First-principles data

BaSr15Ge16O48 (Fm-3m) by r2SCANh => volume 10.9 Å³ per atom
cubic C3 Sc4 (I-43d, no. 220) by r2SCAN+rVV10 => bulk modulus 122 GPa [experimental value: bulk modulus = 157 GPa]